Calculated properties

CHGNet 0.3.0 (machine-learned potential) gives Ti2W10Al3Cu (space group Fmm2) ((001)-plane biaxial strain: +3%) an average volume per atom of 16.2 Å³ per atom.

r2SCAN gives In2CS (space group I-42d) (+4.5% uniaxial strain parallel to [110]) an electron effective mass m* of 0.08 m₀.

PBEsol+DMFT gives orthorhombic MnAl6 (-1.5% uniaxial strain parallel to [001]) a calculated band gap Eg of 0.00 eV. Experiment gives unstrained MnAl6 (Cmcm) a band gap of 0 eV (metallic, no gap).

SevenNet-l3i5 (machine-learned potential) gives MnCu5Sb (space group P4/mmm) a G_VRH of 26.55 GPa, a polycrystalline Young's modulus (Hill) of 72.08 GPa, a c11 of 93.23 GPa, a c12 of 77.68 GPa, a c13 of 69.06 GPa and a c33 of 151.8 GPa.

PBEsol predicts that TaFePd4 (space group Cmmm) has a formation enthalpy of -0.31 eV atom⁻¹.

GLLB-SC gives Ga6AsP5 (space group C222) a calculated band gap Eg of 2.42 eV.

r2SCAN gives full-Heusler MnCo2Sn ((111)-plane biaxial strain: +1.5%) a magnetization M of 1.32 Bohr magnetons per atom. Measurements on unstrained MnCo2Sn (Fm-3m) find a saturation moment per atom of 1.27 μB (saturation magnetisation).

HSE06+D3 predicts that hafnium trisulphide (space group P21/m) has an average volume per atom of 20.6 Å³ per atom.

HSE06+BSE gives TiGeO4 (space group I-4) (+1.5% biaxial (001) strain at constant perpendicular cell length) a ground-state direct-exciton binding energy of 2.207 eV, an EX (lowest bright state) of 4.328 eV and a refractive index at λ = 589 nm from the Bethe–Salpeter equation of 1.728.

r2SCAN gives Si5Ge6C (space group Pm) a N(E) within ~0.4 eV of EF of 0.054 states/eV per atom.

DD-r2SCANH predicts that AsOF (space group Cc) has a calculated band gap Eg of 7.48 eV.

r2SCAN+rVV10 predicts that SrAl2ZrO6 (space group R32) has an electron effective mass m* of 1.40 m₀.

PBEsol+DMFT gives La4CoBiSb (space group Amm2) (+1.5% uniaxial strain along [100]) a highest long-lived on-site d-electron moment in the paramagnetic (PM) phase of 0.085 μ_B, a largest instantaneous d-shell magnetic moment of 1.388 μ_B and a mass enhancement factor of 1.035.

PBEsol gives CoIn2SiO6 (space group R3) (cell parameters taken from CoIn2GeO6) a max. atomic spin moment ms of 2.565 μ_B.

HSE06 predicts that YbYO4 (space group Cm) (remark: 4f levels left out) has a calculated band gap Eg of 5.92 eV.

HSE06 predicts that Cr2NbVO8 (space group Pmmm) (on the lattice of Ti2NbVO8) has a calculated band gap Eg of 0.00 eV.

r2SCAN predicts that Ni2AgCu3 (space group P4/mmm) has an average volume per atom of 12.0 Å³ per atom.

r2SCAN gives Cs2AgRhCl6 (space group Fm-3m) a lattice constant a of 10.18 Å, a calculated density of 4.338 g/cm^3 and an average nearest-neighbor distance of 2.660 Å.

HSE06@PBE predicts that Cs3AuGe4 (space group Pmmn) (-1% uniaxial strain parallel to [010]) has a calculated direct band gap of 1.423 eV.

HSE06+D3 gives C14H14Cl2ZnN2O (space group P-1) an average volume per atom of 10.8 Å³ per atom. Experimentally, it has a volume of 11.29 Å³/atom (293 K, diffraction).

HSE06 gives Zn3SSeTe (space group Imm2) a calculated band gap Eg of 1.90 eV.

PBEsol gives Ti3Se (space group Cmcm) (remark: without LO-TO splitting) a highest Γ-point phonon frequency of 305 1/cm.

PET-OMat-S+D3(BJ) (machine-learned potential) predicts that chalcopyrite ZnSiP2 (space group I-42d) (-1.6% biaxial strain in the (001) plane) has an average volume per atom of 18.3 Å³ per atom.

HSEsol predicts that PdS2Br6 (space group P-1) has a calculated band gap Eg of 2.22 eV.